Q: What does PBE+D3(BJ) give for GdOBr [P4/nmm] (-1% biaxial strain in the (001) plane) (remark: without LO-TO splitting)?
A: The maximum zone-center phonon frequency (no LO-TO splitting) is 511 cm⁻¹.

In experiments on Cs2NaYCl6 (Fm-3m), the highest zone-centre phonon is 285 cm⁻¹ (Raman spectroscopy).
Task: estimate the PBEsol result for double perovskite Cs2NaYCl6 (remark: without LO-TO splitting).
Answer: maximum zone-center phonon frequency (no LO-TO splitting) 285 cm⁻¹

Q: What does PBEsol give for trigonal ordered HgS0.5Te0.5 [P3m1, No. 156] (remark: without LO-TO splitting)?
A: The maximum zone-center phonon frequency (no LO-TO splitting) is 236 cm⁻¹.

Task: estimate the PET-OMat-S (machine-learned potential) result for HfTi2Si3 [Cmmm] (remark: without LO-TO splitting).
Answer: maximum zone-center phonon frequency (no LO-TO splitting) 362 cm⁻¹

Q: What does LDA give for an ultrathin sheet of Sb2Te3 (+1.6% uniaxial strain along a shortest lattice vector, other dimensions held) (remark: without LO-TO splitting)?
A: The maximum zone-center phonon frequency (no LO-TO splitting) is 180 cm⁻¹.

Q: What does PBE give for B2 AuMg [Pm-3m] (remark: without LO-TO splitting)?
A: The maximum zone-center phonon frequency (no LO-TO splitting) is 189 cm⁻¹.

Task: estimate the PET-OMat-S (machine-learned potential) result for trigonal ZrTiNbN3 [P3m1, No. 156] (remark: without LO-TO splitting).
Answer: maximum zone-center phonon frequency (no LO-TO splitting) 529 cm⁻¹

Task: estimate the PET-OMAD-S (machine-learned potential) result for cubic Pt3Sn7 [Im-3m, No. 229] (remark: without LO-TO splitting).
Answer: maximum zone-center phonon frequency (no LO-TO splitting) 201 cm⁻¹